Computed values

WTiV2O8 (space group C2/m, monoclinic) by DFT (PBE) → average volume per atom 10.7 A^3/atom
RbScPBr (space group R3m) by DFT (PBE) → average volume per atom 28.7 A^3/atom
Ga (space group R-3m, rhombohedral) by DFT (PBEsol) → average volume per atom 21.6 A^3/atom; vs measured: Ga (Cmcm): volume 18.63 Å³/atom (220 K, diffraction)
HfPtSe2Te2 (space group P3m1, trigonal) by r²SCAN+rVV10 → average volume per atom 26.2 A^3/atom
RbLaMoO5 (space group P4/nmm, tetragonal), under 3 GPa by DFT (PBEsol) → average volume per atom 16.1 A^3/atom
Ti2CN (space group P4/mmm, tetragonal), under uniaxial strain of -1.6% in the [100] direction by GFN1-xTB (tight binding) → average volume per atom 9.5 A^3/atom
GaBP2 (space group P3m1), -2% uniaxial strain along [0001] by PET-MAD-S 1.6 (machine-learned potential) → average volume per atom 15.5 A^3/atom
Ge2ZrTiO6 (space group P4mm, tetragonal) by DFT-LDA → average volume per atom 12.5 A^3/atom
CoNiGeSi (space group P2_1/m, monoclinic), (010) biaxial strain, ε = +2% by MACE-MPA-0 (machine-learned potential) → average volume per atom 12.8 A^3/atom
Zr3Ti2O10 (space group I4/mmm) by rigid-ion Morse (force field) → average volume per atom 10.6 A^3/atom
SnO2 (space group P3_221, trigonal) by DFT (PBEsol) → average volume per atom 16.5 A^3/atom; vs measured: SnO2 (P42/mnm): volume 11.92 Å³/atom (diffraction)
CdZnO2 (space group P-4m2), -1% biaxial strain in the (100) plane by r2SCAN meta-GGA → average volume per atom 13.7 A^3/atom
wurtzite CdSe by DFT (PBEsol) → average volume per atom 28.0 A^3/atom; vs measured: volume 28.05 Å³/atom (diffraction)
SiC (space group P63/mmc), at 8 GPa by DFT-LDA → average volume per atom 12.1 A^3/atom; vs measured: SiC (R3m) at ambient pressure: volume 10.34 Å³/atom (diffraction)
wurtzite CuCl (space group P63mc) by DFT-LDA → average volume per atom 18.1 A^3/atom; vs measured: volume 21.25 Å³/atom (diffraction)
Co3Al2GeO8 (space group Imm2, orthorhombic) by PET-OMat-S (machine-learned potential) → average volume per atom 10.2 A^3/atom